Simulation summary

Q: What does r²SCAN+rVV10 give for orthorhombic BaSn2IF5 in Pmma, orthorhombic?
A: The volume is 20 Å³/atom.

Task: estimate the r²SCAN+rVV10 result for trigonal CsLaSeS in P3m1, trigonal.
Answer: volume 34 Å³/atom

Q: What does r²SCAN+rVV10 give for anti-K2NiF4-type Ba4Bi2O?
A: The volume is 37 Å³/atom.

Q: What does r²SCAN+rVV10 give for La2RuTl in Pmmn (no spin)?
A: The volume is 28 Å³/atom.

Task: estimate the r²SCAN+rVV10 result for B1 cesium chloride.
Answer: volume 41 Å³/atom
As measured, CsCl (Fm-3m) has a volume of 43.24 Å³/atom (diffraction).

Q: What does r²SCAN give for tetragonal Th2Hf2GeSb in I4mm, tetragonal?
A: The volume is 26 Å³/atom.

Task: estimate the r²SCAN+rVV10 result for cubic Li2PtGa in F-43m, cubic.
Answer: volume 13 Å³/atom
In experiments on it, the volume is 13.97 Å³/atom (diffraction).

Q: What does r²SCAN give for trigonal Ba(OH)2 (barium hydroxide) in P-3m1, trigonal?
A: The volume is 15 Å³/atom.
Experiment gives Ba(OH)2 (P21/c) a volume of 12.35 Å³/atom (10 K, diffraction).